hexagonal BaZrAs2 in P63/mmc, no. 194, +1% biaxial strain in the (10-10) plane / BLYP / density of states within about 0.2 eV of the Fermi level 0.184 states/eV per atom
tetragonal Ti4TaC5 in I4/m, no. 87, at 15 GPa / TM / density of states within about 0.2 eV of the Fermi level 0.207 states/eV per atom
GeSi8C in R3m, -4.5% uniaxial strain along [11-20], other dimensions held / PBEsol / density of states within about 0.2 eV of the Fermi level 0.115 states/eV per atom / energy relative to the unstrained cell 19.97 meV/atom / uniaxial stress, positive in tension -7.992 GPa
orthorhombic ScPt2Pb in Cmcm, no. 63 / PBEsol / density of states within about 0.2 eV of the Fermi level 0.467 states/eV per atom / shear modulus (Hill average) 35.33 GPa / Young's modulus (Hill average) 96.35 GPa / Poisson's ratio (Hill average) 0.364 / longitudinal speed of sound in a polycrystal 3.439 km/s / transverse speed of sound in a polycrystal 1.592 km/s
cubic MnCo7 in Fm-3m, no. 225, +1% biaxial strain in the (110) plane / WC / density of states within about 0.2 eV of the Fermi level 1.468 states/eV per atom / spin polarisation near the Fermi level -20.95 % / largest spin moment on one atom 2.034 μB
orthorhombic CoPtNiSi3 in Pmm2, no. 25, -2.4% uniaxial strain along [100] / r2SCAN+rVV10 / density of states within about 0.2 eV of the Fermi level 0.521 states/eV per atom / energy relative to the unstrained cell 1.089 meV/atom / uniaxial stress, positive in tension -0.686 GPa
hexagonal ZrTe2 (zirconium ditelluride) in P63mc, no. 186 / LDA / density of states within about 0.2 eV of the Fermi level 0.342 states/eV per atom
hexagonal FeS (iron(II) sulfide) in P-6m2, no. 187 / HSE06 (remark: not the ground state) / density of states within about 0.2 eV of the Fermi level 0.181 states/eV per atom / spin polarisation near the Fermi level 0.71 % / largest spin moment on one atom 3.486 μB [lab value: FeS (P-62c): ordered moment = 3.21 μB (for Fe)]
trigonal Ti3TaAl2C2 in P3m1, no. 156 / PBEsol / density of states within about 0.2 eV of the Fermi level 0.369 states/eV per atom
Ru4Ni5 in I4/mmm / HSE06 / density of states within about 0.2 eV of the Fermi level 0.926 states/eV per atom
tetragonal TiCo2Al in P4/mmm, no. 123 / PBEsol / density of states within about 0.2 eV of the Fermi level 0.710 states/eV per atom / mean Fermi velocity 2.818 10⁵ m/s
monoclinic InSbSe4 in C2/m, no. 12, on the lattice of RhSbSe4 / r2SCAN+rVV10 / density of states within about 0.2 eV of the Fermi level 0.529 states/eV per atom